Simulation summary

formula & symmetry & case & theory & remark & result & lab value \\
\hline
CsBaSbSe$_4$ & P2$_1$/m, monoclinic & - & r²SCAN+rVV10 & - & ΔE$_f$ -1.20 eV/atom & - \\
Ho$_2$Si$_4$CN$_6$ & P2$_1$/c, monoclinic & - & r2SCAN & - & electron DOS mass m$_{de}$ 1.8 m_e; N$_c$ at 300 K 6.1e+19 cm^-3; energy of the next conduction band above the lowest one 0.04 eV; hole effective mass m$_h$* 2.4 m_e; valence-band density-of-states effective mass 4.5 m_e; effective density of states for holes at T = 300 K 2.4e+20 cm^-3 & - \\
Ba2Pt6ZnB & R-3m, No. 166 & - & r2SCAN & - & n(Ba 5p) per atom summed over filled states 6.0; centroid of the occupied Ba 5p PDOS (E$_F$ = 0) -13.01 eV; n(Pt 5d) per atom summed over filled states 9.2; centroid of the occupied Pt 5d PDOS (E$_F$ = 0) -2.93 eV; n(Zn 3d) per atom summed over filled states 10; centroid of the occupied Zn 3d PDOS (E$_F$ = 0) -7.06 eV & - \\
TlSr$_2$SbO$_6$ & P2$_1$/c, monoclinic & - & r2SCAN & - & average QTAIM atomic volume of Tl 15.1 Å³; average QTAIM atomic volume of Sr 16.3 Å³; average QTAIM atomic volume of Sb 8.9 Å³; average QTAIM atomic volume of O 13.9 Å³ & - \\
GdRu2Ge2 & I4/mmm & 155Gd Mössbauer spectrum & r2SCAN & - & Gd isomer shift relative to the SmPd$_3$ source 0.51 mm/s; quadrupolar coupling constant at the Gd nucleus -8.38 mm/s; V$_{zz}$(Gd) -19.0 ×10²¹ V/m²; EFG asymmetry (Gd) 0.00 & - \\
AgAl$_2$OCl$_5$ & Pbca, orthorhombic & - & r²SCAN shifted to the HSE06 gap & - & long-wavelength index of refraction 1.64; clamped-ion dielectric permittivity ε(∞) 2.69; refractive index at a wavelength of 589 nm 1.66; birefringence Δn at long wavelengths 0.013; optical anisotropy Δn (589 nm) 0.014; Abbe no. 48 & - \\
Ba$_3$V$_2$O$_3$S$_4$ & P6$_3$, hexagonal & - & r2SCAN & - & elastic stiffness constant C$_{11}$ 71.1 GPa; elastic stiffness constant C$_{12}$ 42.7 GPa; elastic stiffness constant C$_{13}$ 31.5 GPa; elastic stiffness constant C$_{33}$ 90.3 GPa; elastic stiffness constant C$_{44}$ 22.9 GPa & - \\
Sc3RuAu2 & P4/mmm & - & r2SCAN & - & ΔE$_f$ -0.81 eV/atom & - \\
Sr3Rh6As5 & Pmmn & - & r2SCAN & - & nearest-neighbour Rh–As distance 2.39 Å; nearest-neighbour Sr–As distance 3.04 Å & - \\
CaCO3 & P-1 & - & r2SCAN & - & elastic stiffness constant C$_{24}$ -15.1 GPa; elastic stiffness constant C$_{25}$ 1.4 GPa; elastic stiffness constant C$_{26}$ 9.4 GPa; elastic stiffness constant C$_{34}$ -10.2 GPa; elastic stiffness constant C$_{35}$ 23.2 GPa; elastic stiffness constant C$_{36}$ -3.9 GPa & - \\
GaAlO$_3$ & Pna2$_1$, orthorhombic & - & r2SCAN & - & average QTAIM atomic volume of Ga 7.1 Å³; average QTAIM atomic volume of Al 3.4 Å³; average QTAIM atomic volume of O 12.5 Å³ & - \\
cubic Laves phase LaAl$_2$ & - & - & r2SCAN & metallic, and in good metals electrons carry most of the heat & electronic thermal conductivity from the Wiedemann–Franz law at 300 K 15 W m-1 K-1; B/G 1.45; longitudinal wave velocity 5.32 km/s; shear wave velocity 3.19 km/s; Debye sound velocity v$_D$ 3.53 km/s; Debye temperature 372 K; minimum phonon thermal conductivity 0.82 W m-1 K-1 & Debye temperature = 352 K (calorimetric, low-temperature heat capacity) \\